Formula & Space group & Case & expt. & Theory & Remark & Result \\
\hline
CdMgO$_{8}$Zn$_{6}$ & Cm & - & - & SevenNet-l3i5 (machine-learned potential) & - & cell volume per atom 12.9 Å³/atom \\
Mg2GeSiN4 & P21 & neutral Ge vacancy, 32-atom cell & - & mBJ & doubtful & total magnetization of the cell 2 μB; maximum atom-resolved spin moment 0.579 μB \\
I$_{2}$SSb$_{2}$Se & P2$_{1}$/m & tellurium-for-iodine substitution (site 1 of 2), x_Te = 25% & - & PBE+D3(BJ) & - & a-axis lattice constant 8.560 angstrom; lattice parameter b 3.983 angstrom; c-axis lattice parameter 10.26 angstrom; average distance from the dopant site to its 2 nearest neighbors 2.938 angstrom; volume change per atom -2.044 % \\
Al$_{6}$AsP$_{2}$Sb$_{3}$ & P31m & - & - & PW91 & doubtful: the gap is so narrow that the bands may be inverted & hole conductivity effective mass (directional harmonic mean) 0.246 m0 \\
NbSe$_{4}$W & C2/m & freestanding sheet, 1L & - & PBE+D3(BJ) & - & workfunction 5.33 eV \\
D023 zirconium trialuminide & I4/mmm & - & formation enthalpy = -206 kJ/mol (at 298 K, by solution calorimetry) & r2SCAN & doubtful: it includes the strain energy of another functional's geometry & formation energy per atom -0.53 eV per atom \\
HfTiS2Se2 & Cm & sheet, 1 layer & - & r²SCAN+rVV10 & - & cleavage energy 0.31 J/m^2 \\
Mo$_{2}$SnTe$_{8}$W & Pm & - & - & r²SCAN+D3(BJ) & - & a-axis lattice constant 6.271 angstrom; lattice parameter b 3.540 angstrom; c-axis lattice parameter 14.50 angstrom \\